Simulation summary

At the MACE-MPA-0 (machine-learned potential) level, the beryllium silver vanadium selenide BeAg2VSe4 (space group I-4) (remark: without LO-TO splitting) shows an ω_max(Γ) of 393 cm⁻¹.
At the MACE-MPA-0 (machine-learned potential) level, the strontium lead cobalt carbide SrPbCo4C4 (space group I422) (remark: without LO-TO splitting) shows an ω_max(Γ) of 905 cm⁻¹.
According to DFT (LDA), the cesium zinc bismuth arsenide CsZn4Bi2As (space group P4/mmm) (remark: without LO-TO splitting) has an ω_max(Γ) of 177 cm⁻¹.
According to PET-OMat-S (machine-learned potential), Cd5S3Te2 (space group Imm2) (remark: without LO-TO splitting) has an ω_max(Γ) of 273 cm⁻¹.
According to N12, Li2RhGa intermetallic (space group F-43m) ((001) in-plane biaxial strain of +1.2%) (remark: doubtful: the differences between the cells may be largely numerical noise or rounding; without LO-TO splitting) has an ω_max(Γ) of 480 cm⁻¹.
At the PET-OMat-S (machine-learned potential) level, the niobium ruthenium silicide NbRu6Si5 (space group Cmmm) (remark: without LO-TO splitting) shows an ω_max(Γ) of 411 cm⁻¹.
At the PET-OMat-S (machine-learned potential) level, ZrCu2Ni2In (space group P-4m2) (remark: without LO-TO splitting) shows an ω_max(Γ) of 322 cm⁻¹.
According to PET-OMat-S (machine-learned potential), the cesium sodium hafnium selenide Cs2Na2HfSe4 (space group C222) (remark: without LO-TO splitting) has an ω_max(Γ) of 244 cm⁻¹.
At the SevenNet-l3i5 (machine-learned potential) level, MnGeSb2O8 (space group Cmmm) (remark: not the ground state; without LO-TO splitting) shows an ω_max(Γ) of 691 cm⁻¹.
At the vdW-DF3-opt1 level, CO2 (space group P4_2/mnm) (at 4 gigapascals) (remark: without LO-TO splitting) shows an ω_max(Γ) of 2332 cm⁻¹. In experiments on CO2 (alpha-CO2 (cubic), Pa-3), the highest zone-centre phonon is 2344 cm⁻¹ (film, 65 K, infrared transmission spectroscopy).
According to MACE-MPA-0 (machine-learned potential), the scandium indium aluminum nitride Sc4In2AlN7 (space group I4mm) (remark: without LO-TO splitting) has an ω_max(Γ) of 700 cm⁻¹.
According to DFT (r2SCAN), YAsO4 (space group I4_1/amd) (remark: without LO-TO splitting) has an ω_max(Γ) of 679 cm⁻¹. Experiment gives YAsO4 (I41/amd) a highest zone-centre phonon of 896 cm⁻¹ (Raman).
According to PET-OMAD-S (machine-learned potential), the calcium platinum oxide CaPtO3 (space group P6_3mc) (remark: without LO-TO splitting) has an ω_max(Γ) of 677 cm⁻¹.
At the MACE-MPA-0 (machine-learned potential) level, the iridium cobalt silicide IrCoSi4 (space group R-3m) (remark: without LO-TO splitting) shows an ω_max(Γ) of 355 cm⁻¹.
According to SevenNet-0 (machine-learned potential), CaCuCl6 (space group R-3) (remark: without LO-TO splitting) has an ω_max(Γ) of 308 cm⁻¹.
At the MACE-MPA-0 (machine-learned potential) level, Ti2RuNiBi2 (space group I-42d) (remark: without LO-TO splitting) shows an ω_max(Γ) of 230 cm⁻¹.
At the MACE-MPA-0 (machine-learned potential) level, CdPb7Te8 (space group R3m) (remark: without LO-TO splitting) shows an ω_max(Γ) of 135 cm⁻¹.
According to PET-OMat-S (machine-learned potential), B3AlN3As (space group Pmm2) (remark: without LO-TO splitting) has an ω_max(Γ) of 1101 cm⁻¹.
At the PET-OMat-S (machine-learned potential) level, Co5Al4Si (space group P4/mmm) (remark: without LO-TO splitting) shows an ω_max(Γ) of 391 cm⁻¹.
According to PET-OMat-S (machine-learned potential), Mn5Pd intermetallic (space group P-3m1) (remark: without LO-TO splitting) has an ω_max(Γ) of 262 cm⁻¹.
According to PET-OMat-S (machine-learned potential), CuPb4S2Te3 (space group I4mm) (remark: without LO-TO splitting) has an ω_max(Γ) of 207 cm⁻¹.
According to DFT (PBEsol), Sr2RhAl intermetallic (space group R3m) (remark: without LO-TO splitting) has an ω_max(Γ) of 324 cm⁻¹.
At the DFT (PBEsol) level, CsNaTlBi intermetallic (space group R3m) (remark: without LO-TO splitting) shows an ω_max(Γ) of 181 cm⁻¹.
At the PET-MAD-S 1.6 (machine-learned potential) level, InAl4BAs6 (space group P3m1) (remark: without LO-TO splitting) shows an ω_max(Γ) of 624 cm⁻¹.